Crystal	Symmetry	Case	Functional	Theoretical band gap [eV]	experimental value
AlSr<sub>5</sub>	R32, No. 155	in the unit cell of Sr<sub>5</sub>Mg	PBEsol	0.00	-
ScYTe	P4/nmm, No. 129	-	LDA	0.00	-
ZnHfO3	R-3	-	HSE06	5.75	-
GaAl4N5	Imm2	-0.5% uniaxial strain along [100]	SG4	2.93	-
zinc-blende CdTe	F-43m	+2.25% shear strain between [110] and [001]	AK13	1.80	unstrained CdTe (F-43m): band gap = 1.45 eV (bulk)
Lu<sub>6</sub>TeS<sub>12</sub>	R-3, No. 148	in the unit cell of Sc<sub>6</sub>TeS<sub>12</sub>	PBEsol	0.00	-
YGa4N5	I4/m	on the lattice of ScGa4N5	OFR2	1.31	-
In<sub>2</sub>Ni	I4/mcm, No. 140	-	HSE06	0.00	-
Ga<sub>2</sub>MgGeN<sub>4</sub>	Pm, No. 6	in the unit cell of MgAl<sub>2</sub>GeN<sub>4</sub>	PBEsol	1.81	-
NiPd<sub>2</sub>	I4/mmm, No. 139	+3% strain along [001], no Poisson relaxation	PBEsol	0.00	-
Pt<sub>6</sub>YB<sub>2</sub>	P6/mmm, No. 191	-	HSE12s	0.00	-
ZnMgK<sub>2</sub>STe<sub>2</sub>	Cm, No. 8	-	r2SCAN	2.68	-
SnPb<sub>2</sub>MgTe<sub>4</sub>	C2/m, No. 12	at 3 GPa	HSE06	0.54	-
ordered Mg<sub>0.4</sub>Cd<sub>0.6</sub>S	R-3m, No. 166	-1% (10-10) biaxial strain	SCAN0	3.04	-
Al<sub>3</sub>Cd<sub>5</sub>	P4/mmm, No. 123	in the unit cell of Ag<sub>5</sub>Al<sub>3</sub>	r2SCAN	0.00	-
AuCaSrP	F-43m, No. 216	-	HSE06	0.80	-
4H-SnS2	P63mc	+2.25% shear strain between [1-100] and [11-20]	r²SCAN+D3(BJ)-ATM	1.50	unstrained SnS2 (4-layer polytype, P63mc): band gap = 2.22 eV (optical absorption)
B<sub>2</sub>PSb	R3m, No. 160	[0001] axis strained uniaxially by +1%	CAM-B3LYP	4.08	-
2H-zinc monosulfide	-	+2% (10-10) biaxial strain	HSE06	3.04	unstrained ZnS (2H, P63mc): band gap = 3.91 eV (2 K, gap at Gamma)
Ga<sub>2</sub>InB<sub>2</sub>P<sub>5</sub>	R3m, No. 160	-	HSE06	0.78	-
Ag<sub>2</sub>Si	P4/nmm, No. 129	-	r2SCAN	0.00	-
AgNaC<sub>2</sub>	P4/mmm, No. 123	-	HSE06	1.92	-
Ir<sub>2</sub>Sc<sub>3</sub>YMg<sub>4</sub>	Amm2, No. 38	-2.25% (010) biaxial strain	PBEsol	0.00	-
Cu<sub>3</sub>Nb<sub>4</sub>	P6/mmm, No. 191	-	HSE06	0.00	-
In<sub>6</sub>GaN<sub>2</sub>As<sub>5</sub>	R3m, No. 160	-	HSE06	0.00	-
InAg<sub>2</sub>Ta	P4mm, No. 99	-	LDA	0.00	-
ordered Mg<sub>0.75</sub>Zn<sub>0.25</sub>O	P-43m, No. 215	at 4 GPa	GLLB-SC	5.78	-
Hf<sub>3</sub>ScO<sub>2</sub>S<sub>2</sub>	P3m1, No. 156	in the unit cell of ScHf<sub>3</sub>C<sub>2</sub>S<sub>2</sub>	HSE06	0.00	-
Ga3AlP2Sb2	R3m	-1.2% uniaxial strain along [11-20]	PBEsol	0.00	-
ScSeF	C2/m, No. 12	in the unit cell of InSeF	HSE06+D3(BJ)	2.94	-
Sn<sub>2</sub>NbZrSb<sub>2</sub>	P4mm, No. 99	-	PBEsol	0.00	-
PdV<sub>2</sub>SrO<sub>8</sub>	P-3, No. 147	-	r2SCAN	2.18	-